compound & space group & system & method & remark & V/N [A^3/atom] & lab value \\
\hline
AgSe & I4/m & - & DFT-LDA & - & 22.3 & - \\
Ruddlesden–Popper LaLiTiO$_4$ & - & at 9 GPa & PET-OMAD-S (machine-learned potential) & - & 11.8 & LaLiTiO4 (P4/nmm) at ambient pressure: volume = 12.28 Å³/atom (diffraction) \\
AlHf2NbO8 & I-4m2 & -1.6% biaxial strain in the (001) plane & DFT (PBEsol) & - & 11.8 & - \\
MgZrPd$_2$ & Fm-3m & - & HSE03 & - & 17.3 & - \\
Mn$_2$CoGe & P4/mmm & - & HSE03 & doubtful: it relaxed to a cell whose proportions differ from the given one's by over 8% & 14.9 & - \\
MgGa$_6$Al & P4/mmm & at 7.5 GPa & PET-OMat-S (machine-learned potential) & - & 16.5 & - \\
MgPbP2 & I-42d & +1.6% uniaxial strain along [001] & DFT (PBEsol) & - & 26.3 & - \\
SnGeSi$_4$ & P-3m1 & - & SevenNet-l3i5 (machine-learned potential) & - & 23.3 & - \\